Calculated properties

MnFe₂Al (P4/mmm, No. 123)
functional: optB86b-vdW+SOC
net spin moment: 1.44 μB/atom
expt.: MnFe2Al (Fm-3m): saturation moment per atom = 0.33 μB (spontaneous magnetisation)